According to PBEsol, PdTl$_6$ in P4/mmm has a mean density of states in a window of roughly ±0.2 eV centred on E$_F$ of 0.539 states/eV per atom.

At the PBEsol level, ScSbS in P4/nmm (on the lattice of ScAsS) (remark: doubtful: the k-mesh, or the interpolation on it, may be too coarse) shows a mean density of states in a window of roughly ±0.2 eV centred on E$_F$ of 0.083 states/eV per atom.

At the HSE06 level, Ti$_2$V$_2$C$_3$ in R3m (at 12 GPa) (remark: doubtful: the average over energy may be far from the value at the Fermi level itself, and can even change the other way) shows a mean density of states in a window of roughly ±0.2 eV centred on E$_F$ of 0.184 states/eV per atom.

According to PBEsol, SrRuO$_3$ in I4/mcm (at 1.5 GPa) has a mean density of states in a window of roughly ±0.2 eV centred on E$_F$ of 0.541 states/eV per atom, a DOS spin polarization near E$_F$ of -20.19 % and a largest local magnetic moment (spin contribution) of 0.845 μ_B. In the lab, SrRuO3 (Pnma) shows an ordered moment of 1.4 μB (for Ru, at a low temperature, by neutron diffraction, on a powder).

According to HSE06, YGe in P63/mmc (started as NiAs type) has a mean density of states in a window of roughly ±0.2 eV centred on E$_F$ of 0.661 states/eV per atom and an avg. Fermi velocity v$_F$ of 5.282 10⁵ m/s.

At the r²SCAN level, PtCu$_6$In in P$\bar{6}$m2 (at 5 GPa) shows a mean density of states in a window of roughly ±0.2 eV centred on E$_F$ of 0.323 states/eV per atom.

At the HSE12s level, Mg$_2$Y$_3$ in P4/mmm shows a mean density of states in a window of roughly ±0.2 eV centred on E$_F$ of 0.949 states/eV per atom.

According to PBEsol, Ta$_2$Au in I4/mmm has a mean density of states in a window of roughly ±0.2 eV centred on E$_F$ of 0.593 states/eV per atom and an avg. Fermi velocity v$_F$ of 5.693 10⁵ m/s.

At the r²SCAN level, Sr2Pt4Si3 in I-4m2 (-3% biaxial strain in the (100) plane) shows a mean density of states in a window of roughly ±0.2 eV centred on E$_F$ of 0.559 states/eV per atom, a strain-induced change in total energy of 19.10 meV per atom and a ⟨σ$_∥$⟩ (tension positive) of -5.382 GPa.

At the PBEsol level, Hg3PdGa2Al3 in P-62m (on the lattice of Mg3PdGa2Al3) shows a mean density of states in a window of roughly ±0.2 eV centred on E$_F$ of 0.361 states/eV per atom, a stiffness matrix element C11 of 111.1 GPa, a stiffness matrix element C12 of 113.1 GPa, a stiffness matrix element C13 of 91.56 GPa, a stiffness matrix element C33 of 109.0 GPa and a stiffness matrix element C44 of -5.00 GPa.

According to HSE06, Co$_3$AgCu$_4$ in Cm (+2.25% shear strain between [100] and [010]) (remark: doubtful: the cells may be in different spin or electronic states, so their differences needn't come from the stated change) has a mean density of states in a window of roughly ±0.2 eV centred on E$_F$ of 0.300 states/eV per atom, a DOS spin polarization near E$_F$ of -22.01 % and a largest local magnetic moment (spin contribution) of 2.087 μ_B.

According to HSE06, Ti$_3$Au in P4/mmm has a mean density of states in a window of roughly ±0.2 eV centred on E$_F$ of 0.582 states/eV per atom and an avg. Fermi velocity v$_F$ of 2.937 10⁵ m/s.

At the WC level, PdSn$_3$ in Pmmn (remark: doubtful: the k-mesh, or the interpolation on it, may be too coarse) shows a mean density of states in a window of roughly ±0.2 eV centred on E$_F$ of 0.475 states/eV per atom.

At the PBEsol level, Nb3Si2 in P4/mbm shows a mean density of states in a window of roughly ±0.2 eV centred on E$_F$ of 0.717 states/eV per atom.

According to LDA, Au$_3$AgSn$_4$ in R3 has a mean density of states in a window of roughly ±0.2 eV centred on E$_F$ of 0.432 states/eV per atom.

At the r2SCAN+rVV10 level, TaMoRuCo$_5$ in Pmm2 shows a mean density of states in a window of roughly ±0.2 eV centred on E$_F$ of 0.734 states/eV per atom.

According to HSE06, MnPt$_4$Cu$_3$ in Pmmm has a mean density of states in a window of roughly ±0.2 eV centred on E$_F$ of 0.319 states/eV per atom, a DOS spin polarization near E$_F$ of 2.92 % and a largest local magnetic moment (spin contribution) of 4.360 μ_B.

At the r2SCAN-L level, Ti2Co4AgIr in P4/mmm shows a mean density of states in a window of roughly ±0.2 eV centred on E$_F$ of 0.972 states/eV per atom.

According to PBEsol, Ca$_2$Au$_4$GaGe$_3$ in P$\bar{4}$m2 (+1% uniaxial strain along [001], other dimensions held) has a mean density of states in a window of roughly ±0.2 eV centred on E$_F$ of 0.404 states/eV per atom, a strain-induced change in total energy of 0.887 meV per atom and a tension-positive uniaxial stress of 1.462 GPa.

According to r2SCAN+D3(BJ), Sn$_2$SSe$_3$ in P3m1 has a mean density of states in a window of roughly ±0.2 eV centred on E$_F$ of 0.344 states/eV per atom.

According to r²SCAN, WAu$_3$ in P6$_3$/mmc has a mean density of states in a window of roughly ±0.2 eV centred on E$_F$ of 0.787 states/eV per atom.

At the revTPSS level, YNiPb$_2$ in Cmcm shows a mean density of states in a window of roughly ±0.2 eV centred on E$_F$ of 0.494 states/eV per atom.

At the AM05 level, Cu$_2$TeSe$_6$ in P$\bar{3}$1m (remark: doubtful) shows a mean density of states in a window of roughly ±0.2 eV centred on E$_F$ of 0.583 states/eV per atom.

At the r²SCAN level, Sc4BiSe3 in Pmmm (+1.2% uniaxial strain along [010]) shows a mean density of states in a window of roughly ±0.2 eV centred on E$_F$ of 0.566 states/eV per atom, a strain-induced change in total energy of 1.581 meV per atom and a tension-positive uniaxial stress of 1.905 GPa.